Simulation summary

compound & symmetry & measured & method & result \\
\hline
RhTe & #164 & - & r2SCAN+D4 & computed bandgap energy 0.0 eV \\
TaIrSn & F-43m & smallest direct gap = 2.4 eV (powder, diffuse reflectance) & HSE & computed minimum direct band gap 2.34 eV \\